DFT results

Calculations on the iron palladium sulfide Fe₂PdS₄ (space group Pmn2₁) with r²SCAN+rVV10 yield a V/N of 14 Å³ per atom. With r²SCANh, we obtain for the sodium thorium tantalum oxide NaThTaO₅ (space group P4/nmm) a V/N of 17 Å³ per atom. Calculations on Ru₂P₂Se (space group C2/m) with r²SCAN+rVV10 yield a V/N of 16 Å³ per atom. With HSEsol, we obtain for CsAl(PO4)F (space group P213) a V/N of 18 Å³ per atom. Calculations on intermetallic Sc₅Ir₂Bi (space group I4/mcm) with DFT (r2SCAN) yield a V/N of 22 Å³ per atom. With DFT (r2SCAN), we obtain for Ti₂K₄NH₂OF₁₅ (space group P1) a V/N of 14 Å³ per atom. Calculations on the nickel gallium oxide NiGaO₃ (space group P-1) with r²SCAN+U yield a V/N of 10 Å³ per atom. With r²SCAN+rVV10, we obtain for CoNi2Zn2P2S2 (space group R3m) a V/N of 16 Å³ per atom. Calculations on intermetallic HfFe₄Al₈ (space group I4/mmm) with DFT (r2SCAN) yield a V/N of 14 Å³ per atom. With DFT (r2SCAN), we obtain for the potassium oxide K₂O (space group P-62m) a V/N of 19 Å³ per atom. In the lab, K2O (Fm-3m) shows a volume of 22.22 Å³/atom (diffraction). Calculations on Ni2SnTe3 (space group Pc) with r²SCAN+rVV10 yield a V/N of 21 Å³ per atom. With r²SCAN+U+rVV10, we obtain for MnInO₅As (space group P-1) a V/N of 13 Å³ per atom.